First-principles data

We ran r²SCAN on orthorhombic Sn2NiY3 (space group Pnma) and found that its elastic shear modulus is 37 GPa and its elastic modulus (E) is 95 GPa. When monoclinic TiW2O13P2 (space group P2_1) is calculated with r2SCAN+U, the elastic shear modulus is 64 GPa and the elastic modulus (E) is 144 GPa. When Li2CdSiO4 (space group I-42m) is calculated with r²SCAN, the elastic shear modulus is 44 GPa and the elastic modulus (E) is 113 GPa. When orthorhombic InLaSrS4 (space group Pmc2_1) is calculated with r2SCAN+rVV10, the elastic shear modulus is 24 GPa and the elastic modulus (E) is 65 GPa. We ran r2SCAN+rVV10 on pyrite-type PtBi2 (space group Pa-3) (no spin) and found that its elastic shear modulus is 34.4 GPa and its elastic modulus (E) is 92.2 GPa. When tetragonal β-bismuth oxide is calculated with r²SCAN, the elastic shear modulus is 30 GPa and the elastic modulus (E) is 71 GPa. Experimentally, Bi2O3 (β (tetragonal)) has a Young's modulus of 90 GPa (490 nm film on fused quartz, (021) oriented, nanoindentation). We ran r2SCAN+rVV10 on monoclinic Cs2GeSi (space group C2/c) and found that its elastic shear modulus is 6 GPa and its elastic modulus (E) is 16 GPa. When tetragonal ZrLaRbO4 (space group P-42_1m) is calculated with r²SCAN, the elastic shear modulus is 38 GPa and the elastic modulus (E) is 99 GPa. When hexagonal Re3ScN6 (space group P6_322) is calculated with r²SCAN, the elastic shear modulus is 139 GPa and the elastic modulus (E) is 344 GPa. When triclinic Ti3Zn4Ge3O16 (space group P-1) is calculated with r²SCAN, the elastic shear modulus is 62 GPa and the elastic modulus (E) is 163 GPa. We ran r²SCAN on orthorhombic Ni6GeB2 (space group Immm) and found that its elastic shear modulus is 78 GPa and its elastic modulus (E) is 209 GPa. We ran r²SCAN on tetragonal sodium perruthenate (space group I4_1/a) and found that its elastic shear modulus is 18 GPa and its elastic modulus (E) is 45 GPa. We ran GGA-PBEsol on KHf2N3 (space group I4/mmm) and found that its elastic shear modulus is 62 GPa and its elastic modulus (E) is 164 GPa. When hexagonal Ti5Hf3Sc (space group P-62m) is calculated with r²SCAN, the elastic shear modulus is 65 GPa and the elastic modulus (E) is 160 GPa. We ran r²SCAN on TaIrSi (space group Pnma) and found that its elastic shear modulus is 139 GPa and its elastic modulus (E) is 358 GPa. When monoclinic PaYO4 (space group C2/m) is calculated with r²SCAN, the elastic shear modulus is 90 GPa and the elastic modulus (E) is 235 GPa. We ran r²SCAN on monoclinic GaLu4Te3 (space group P2/c) and found that its elastic shear modulus is 38 GPa and its elastic modulus (E) is 95 GPa. When triclinic SnCr2F8 (space group P-1) is calculated with r²SCAN, the elastic shear modulus is 21 GPa and the elastic modulus (E) is 49 GPa. We ran r²SCAN on hexagonal NiMg2 and found that its elastic shear modulus is 32 GPa and its elastic modulus (E) is 84 GPa. When tetragonal Mo7TaGe4Si12 (space group P4/mmm) is calculated with r²SCAN, the elastic shear modulus is 177 GPa and the elastic modulus (E) is 413 GPa. When monoclinic Fe2O5P (space group C2/c) is calculated with r2SCAN+U, the elastic shear modulus is 69 GPa and the elastic modulus (E) is 183 GPa. We ran r²SCAN on CuSe2 (space group Pa-3) and found that its elastic shear modulus is 29 GPa and its elastic modulus (E) is 77 GPa. We ran r2SCAN+U on tetragonal V11SrAs8O35 (space group P4) and found that its elastic shear modulus is 25 GPa and its elastic modulus (E) is 60 GPa. We ran r2SCAN+rVV10 on cubic GaInCs2F6 (space group Fm-3m) and found that its elastic shear modulus is 16 GPa and its elastic modulus (E) is 44 GPa. We ran r2SCAN+rVV10 on orthorhombic Al3GaSb3As (space group Pmn2_1) and found that its elastic shear modulus is 35 GPa and its elastic modulus (E) is 88 GPa. We ran r2SCAN+rVV10 on cubic Pd2Y2O7 (space group Fd-3m) and found that its elastic shear modulus is 102 GPa and its elastic modulus (E) is 262 GPa. We ran r²SCAN on D023 titanium trialuminide and found that its elastic shear modulus is 94 GPa and its elastic modulus (E) is 222 GPa. As measured, TiAl3 (D0_22, I4/mmm) has a Young's modulus of 215.7 GPa. As measured, TiAl3 (tI8, I4/mmm) has a shear modulus of 93 GPa (polycrystal, average of single-crystal constants). We ran r2SCAN+U on tetragonal chromium tantalate (space group I4_1md) and found that its elastic shear modulus is 115 GPa and its elastic modulus (E) is 296 GPa. As measured, CrTaO4 (alloy, P42/mnm) has a shear modulus of 107 GPa and a Young's modulus of 268 GPa. When rhombohedral Zr4CsN5 (space group R3m) is calculated with r2SCAN+rVV10, the elastic shear modulus is 96 GPa and the elastic modulus (E) is 242 GPa. We ran r2SCAN+rVV10 on rhombohedral SnGaNaP2 (space group R3m) and found that its elastic shear modulus is 27 GPa and its elastic modulus (E) is 67 GPa. When monoclinic Pd9Nb11Te4 (space group C2/m) is calculated with r²SCAN, the elastic shear modulus is 27 GPa and the elastic modulus (E) is 67 GPa. We ran r²SCAN on hexagonal SnTaGd2C2 (space group P6_3/mmc) and found that its elastic shear modulus is 79 GPa and its elastic modulus (E) is 195 GPa.